Calculated properties

cubic Cs₃SbSe₃ (space group P2₁3, No. 198)
functional: r2SCAN+rVV10
atomic volume: 42 Å³ per atom
experiment: volume = 42.44 Å³/atom (diffraction)